Computed values

r²SCAN predicts that NiS (P213) has an average volume per atom of 15.2 Å³/atom. When NiS (R3m) is measured, the volume is 14.02 Å³/atom (diffraction).
r²SCAN gives CdCsSb (P4/nmm, No. 129) an average volume per atom of 37.1 Å³/atom.
r²SCAN+rVV10 predicts that AgBiHg2Ti4O12 (Immm) has an average volume per atom of 11.3 Å³/atom.
r²SCAN+rVV10 gives CH3NH3Na2InSi(BF4)2F6 (R3m) an average volume per atom of 11.6 Å³/atom.
r²SCAN+rVV10 predicts that Cl5InSn2 (I4/mcm, No. 140) has an average volume per atom of 27.0 Å³/atom.
r²SCAN gives AgAs2S2Se4TlZn2 (I222, No. 23) an average volume per atom of 25.0 Å³/atom.
r²SCAN predicts that AgAs6 (R-3) has an average volume per atom of 22.3 Å³/atom.
r²SCAN+rVV10 predicts that AlAs2Ga2LiTe2 (Pmc2_1, No. 26) has an average volume per atom of 25.7 Å³/atom.